Computed values

## hexagonal erbium disilicide
LAK results
formation energy: -0.38 eV/atom

## LiAlO2 (P41212)
BLYP results
formation energy: -2.98 eV/atom
lab value: formation enthalpy = -1188.7 kJ/mol (γ, 298.15 K, solution calorimetry)

## hexagonal close-packed magnesium metal
HSEsol results
remark: the same as without the splitting, since it has no polar mode
highest phonon at Γ with LO-TO splitting: 264 cm⁻¹

## palladium
optB88-vdW results
magnetic moment: 0.18 μB/atom

## Ti2SnC MAX phase (P63/mmc)
r²SCAN+rVV10 results
formation energy: -0.84 eV/atom

## barite-type barium chromate(VI)
r²SCAN+D4 results
bulk modulus: 57 GPa
lab value: bulk modulus = 53 GPa (high-pressure X-ray diffraction in methanol-ethanol)

## Cs2 Hg3 S4 (No. 72)
HSE06+D3 results
formation energy: -0.75 eV/atom

## C15 LaRu$_{2}$ (No. 227)
PET-OMATPES (a learned potential that was trained on r²SCAN), at its own relaxed structure and not DFT's results
volume: 18.9 Å³/atom
lab value: volume = 19.10 Å³/atom (diffraction)

## δ′-LiAl$_{3}$
rev-vdW-DF2 results
isotropic shear modulus: 42.7 GPa
isotropic Young's modulus: 105 GPa
isotropic Poisson's ratio: 0.225
elastic constant C11: 132 GPa
elastic constant C12: 29.0 GPa
elastic constant C13: 29.0 GPa

## β-K2SO4-type dibarium silicate
vdW-DF-cx results
volume: 15.7 Å³/atom
lab value: volume = 15.84 Å³/atom (diffraction)

## zinc hexathiohypodiphosphate (No. 12)
r²SCAN+rVV10 results
calculated band gap: 2.51 eV
lab value: band gap = 3.4 eV

## CrSi (P213)
revPBE results
magnetic moment: 0.28 μB/atom

## hexagonal close-packed titanium
DFT (r2SCAN) results
lattice constant a: 2.936 Å
lattice constant c: 4.638 Å
lab value: a = 2.95, c = 4.69 Å (hcp, 298 K)

## cubic rubidium tetrahydroborate (No. 216)
PBE0 results
formation energy: -0.42 eV/atom
lab value: RbBH4 (Fm-3m): formation enthalpy = -246 kJ/mol (298 K)

## Ba3 O9 Sb2 Zn1 (No. 194)
DFT (r2SCAN) results
lattice constant a: 5.865 Å
lattice constant c: 14.493 Å
lab value: a = 5.854, c = 14.45 Å (diffraction)

## lutecium (No. 194)
r²SCAN, at 300 K with vibrations results
volume: 29.5 Å³/atom
lab value: volume = 29.69 Å³/atom (diffraction)

## CsCl-type PdIn
r²SCAN0 results
volume: 17.1 Å³/atom

## MnNi (P4/mmm)
AM05 results
volume: 11.0 Å³/atom
lab value: volume = 11.89 Å³/atom (diffraction)

## orthorhombic silicon(IV) selenide
hybrid DFT (HSE06) results
lattice constant a: 6.637 Å
lattice constant b: 11.359 Å
lattice constant c: 5.890 Å
lab value: a = 5.76, b = 6.03, c = 9.76 Å (diffraction, on the paper's own axes)

## stibnite antimony(III) sulfide
optB86b-vdW results
isotropic shear modulus: 17.2 GPa
isotropic Young's modulus: 43.6 GPa
isotropic Poisson's ratio: 0.265
elastic constant C11: 36.3 GPa
elastic constant C12: 18.0 GPa
elastic constant C13: 15.0 GPa

## Cr3Si-type triniobium aluminide
revPBE+D3 results
formation energy: -0.18 eV/atom
lab value: formation enthalpy = -77 kJ/mol (powder, 298 K, Knudsen effusion vapour pressure)

## K1 O10 V4 (No. 63)
r²SCAN+U results
magnetic moment: 0.07 μB/atom

## geikielite (magnesium metatitanate) (No. 148)
MS2 results
volume: 10.2 Å³/atom
lab value: volume = 10.25 Å³/atom (diffraction)

## wurtzite CdSe (P63mc)
hybrid DFT (HSE06) results
remark: the highest polar mode's
TO phonon at Γ: 164 cm⁻¹
lab value: zone-centre TO phonon = 21 meV, or 169 cm⁻¹ (wurtzite, 300 K, E1)

## FeSi-type osmium monosilicide (No. 198)
PET-OMATPES (a learned potential that was trained on r²SCAN), at its own relaxed structure and not DFT's results
formation energy: -0.38 eV/atom
lab value: formation enthalpy = -65.2 kJ/mol (298 K)

## lead chloride phosphate (No. 176)
r²SCAN0 results
electronic permittivity: 3.78

## bismuth orthosilicate (No. 220)
DFT (PBEsol) results
remark: of the electrons alone, at long wavelengths
refractive index: 2.08
birefringence: 0.000
lab value: refractive index = 2.05 (at 589 nm)

## Cu12 S13 Sb4 (No. 217)
r²SCAN+rVV10 results
cohesive energy: 3.78 eV per atom

## Eu1 Ir2 Si2 (No. 139)
vdW-DF2 results
longitudinal speed of sound: 4.35 km/s
transverse speed of sound: 2.64 km/s
Debye temperature: 325 K
lab value: Debye temperature = 270 K (single crystal, calorimetric, low-temperature specific heat)

## BiMnO3 (C2/c)
BLYP results
static dielectric constant: 48.6
lab value: static permittivity = 18.5 (monoclinic distorted perovskite, single crystal, 300 K, infrared reflectivity)

## ThO2 (Fm-3m)
RPBE results
calculated least direct gap: 4.56 eV
lab value: band gap = 5.75 eV

## elemental silicon, on the r2SCAN structure
G0W0 from PBE results
calculated least direct gap: 3.27 eV
lab value: smallest direct gap = 3.35 eV (diamond structure, at Gamma point)